Calculations on tetradymite-type Sb2Te2Se with DFT-HSE06 (remark: without spin-orbit coupling) yield a calculated energy band gap of 0.35 eV. Experiment gives it a band gap of 0.34 eV (296 K, optical transmission).